Simulation summary

YIn2AlN4 [I4/mmm] (at 4 GPa) was studied in PBE (remark: without LO-TO splitting), where its highest Γ-point phonon frequency equals 592 cm-1.
Within MACE-MPA-0 (machine-learned potential), KLi2PS4 [I-42m] (remark: without LO-TO splitting) is found to have a highest Γ-point phonon frequency of 499 cm-1.
B20 cobalt monosilicide [P2_13] (+4.5% shear strain between [001] and [110]) was studied in PBE (remark: without LO-TO splitting), where its highest Γ-point phonon frequency equals 437 cm-1. When unstrained CoSi (B20 cubic, P213) is measured, the highest zone-centre phonon is 423.4 cm⁻¹ (single crystal, 40 K, inelastic neutron scattering).
Within PBEsol, IrCoAl2 [P4/mmm] (remark: without LO-TO splitting) is found to have a highest Γ-point phonon frequency of 450 cm-1.
Au3Cu3Sn2 [Amm2] was studied in PET-OMat-S (machine-learned potential) (remark: without LO-TO splitting), where its highest Γ-point phonon frequency equals 172 cm-1.
Mn6RuPtN2 [P4/mmm] was studied in SevenNet-0 (machine-learned potential) (remark: without LO-TO splitting), where its highest Γ-point phonon frequency equals 485 cm-1.
ordered Mg0.4Zn0.6O [R3m] was studied in SevenNet-0 (machine-learned potential) (remark: without LO-TO splitting), where its highest Γ-point phonon frequency equals 613 cm-1.
Within PBE, TiRuIrAl [P4mm] (+2% uniaxial strain along [110], other dimensions held) (remark: without LO-TO splitting) is found to have a highest Γ-point phonon frequency of 388 cm-1.
MoTiCN [P4/mmm] was studied in PET-OMat-S (machine-learned potential) (remark: without LO-TO splitting), where its highest Γ-point phonon frequency equals 548 cm-1.
Within LDA, ordered Al0.25Ga0.75P [P-43m] (on the lattice of AlIn3P4) (remark: without LO-TO splitting) is found to have a highest Γ-point phonon frequency of 344 cm-1.
hexagonal La2O3 [P-3m1] (-0.8% biaxial strain in the (0001) plane) was studied in PET-OMat-S+D3(BJ) (machine-learned potential) (remark: without LO-TO splitting), where its highest Γ-point phonon frequency equals 441 cm-1. In experiments on unstrained La2O3 (P-3m1), the highest zone-centre phonon is 408 cm⁻¹ (single crystal, Raman spectroscopy).
La2VMoN4 [P-6m2] was studied in PET-MAD-S 1.6 (machine-learned potential) (remark: without LO-TO splitting), where its highest Γ-point phonon frequency equals 708 cm-1.